Calculated properties

MnPt (space group P4/mmm), +1% biaxial strain in the (001) plane by DFT-PBEsol → total magnetic moment per atom 0.00 μ_B/atom
ferroelectric lithium metatantalate (space group No. 161), ε_biax = +1.2% in the (11-20) plane by DFT-PBEsol → calculated bandgap 3.74 eV; vs experiment: unstrained LiTaO3 (R3c): band gap 4.7 eV
MoHfO5 (space group No. 107) by revTPSS (remark: doubtful: it includes the strain energy of another functional's geometry) → formation energy per atom -2.35 eV per atom
Al3Ag2Co (space group No. 156), FM ordering by BLYP → total magnetic moment per atom 0.17 μ_B/atom
moissanite-6H (carborundum) by DFT-PBEsol → total energy with respect to the R3m structure -0.81 meV per atom
Zr3Cr3Si5Sn (space group No. 71) by DFT-PBE → total magnetic moment per atom 0.00 μ_B/atom
Hf2LuNaO6 (space group No. 25) by revTPSS → calculated smallest direct gap 3.665 eV
SnCu2Ag (space group No. 156) by MACE-MPA-0 (machine-learned potential) (remark: without LO-TO splitting) → highest-frequency Γ mode without LO–TO splitting 202 cm^-1
wurtzite ZnSe (space group P63mc) by DFT-PBE → atomic volume 23.6 Å^3/atom; vs experiment: volume 22.39 Å³/atom (diffraction)
AlGa2P3 (space group No. 156), ε_biax = +1% in the (11-20) plane by DFT-PBE → lattice strain Δd/d0 of the (11-20) planes -0.510 %
Y2TbO4Cl (space group No. 123) by SevenNet-0 (machine-learned potential) → atomic volume 17.3 Å^3/atom
PbSi3C3Sn (space group No. 156), ε_biax = -1.6% in the (0001) plane by r2SCAN+rVV10 → atomic volume 14.6 Å^3/atom
zinc-blende TiC (space group F-43m) by DFT-PBE → atomic volume 13.2 Å^3/atom; vs experiment: TiC (Fm-3m): volume 10.13 Å³/atom (diffraction)
CsCuCoF6 (space group Imma) by PBE+U → formation energy per atom -2.33 eV per atom
BaMnPAs (space group I4/mmm), at 2 GPa by DFT-PBEsol → lattice constant a 3.868 Å, c 22.90 Å, density 5.780 g/cm3, avg. NN distance rNN 2.660 Å, minimum first-shell distance around Mn 2.314 Å, longest Mn–neighbour distance in the first coordination sphere 2.314 Å
HfSn3O8 (space group Pmmm) by DFT-PBEsol → atomic volume 10.9 Å^3/atom
pyrochlore yttrium ruthenate by DFT (LDA) → DOS within ~0.4 eV of EF 0.653 states/eV per atom, spin polarisation of the electronic states near the Fermi level -9.75 %, maximum atom-resolved spin moment 0.158 μB; vs experiment: ordered moment 1.36 μB (cubic pyrochlore, for Ru, neutron powder diffraction)
InCuAg (space group No. 44), under 3 GPa by vdW-DF → atomic volume 18.0 Å^3/atom
Gd2NiAs2 (space group P63/mmc) by PBE+U → maximum atom-resolved spin moment 6.900 μB
tungstenite (tungsten(IV) sulfide) (space group No. 194) by DFT-HSE06 → calculated bandgap 1.50 eV; vs experiment: band gap 1.4 eV (layered van der Waals crystal, 300 K, ionic liquid-gated ambipolar transistor transfer curves)
Sn4GeSeTe4 (space group No. 160) by PET-OMat-S (machine-learned potential) → atomic volume 31.3 Å^3/atom
anti-NiAs-type niobium(III) nitride, +1.6% uniaxial deformation along [0001] by DFT-PBE → atomic volume 11.0 Å^3/atom; vs experiment: unstrained NbN (P63/mmc): volume 10.55 Å³/atom (diffraction)
Al3GaN4 (space group No. 156), +1.6% uniaxial deformation along [0001] by DFT-PBEsol → lattice constant a 3.120 Å, c 10.24 Å, density 3.974 g/cm3, avg. NN distance rNN 1.907 Å, minimum first-shell distance around Ga 1.929 Å, longest Ga–neighbour distance in the first coordination sphere 1.978 Å
CdMg3N2I2 (space group No. 35) by DFT-PBEsol (remark: without LO-TO splitting) → highest-frequency Γ mode without LO–TO splitting 571 cm^-1
GeSi3 (space group P-4m2) by HSE06@PBE → calculated bandgap 0.89 eV
Mo4S3Se5 (space group No. 156) by GFN1-xTB (tight binding) (remark: doubtful: it relaxed to a cell whose proportions differ from the given one's by over 8%) → calculated bandgap 0.51 eV
Cu3AsS4 (space group Pmn21) by PBEsol0 → calculated smallest direct gap 1.706 eV; vs experiment: smallest direct gap 1.44 eV (optical and photocurrent spectra)
AlBN2 (space group P3m1) by DFT-PBE (remark: without LO-TO splitting) → highest-frequency Γ mode without LO–TO splitting 1004 cm^-1
SiF4, sheet by PET-OMat-S (machine-learned potential) (remark: without LO-TO splitting) → highest-frequency Γ mode without LO–TO splitting 1059 cm^-1
MgHgS2 (space group R3m) by HSE06@PBE → calculated smallest direct gap 1.777 eV
GeSi2O6 (space group No. 5), +0.8% uniaxial deformation along [001] by PBE0 → calculated bandgap 7.24 eV
SrCaO4 (space group No. 97), +3% uniaxial deformation along [001] by optB86b-vdW → frequency of the lowest Γ-point optical mode (negative values denote imaginary frequencies) 160.6 cm^-1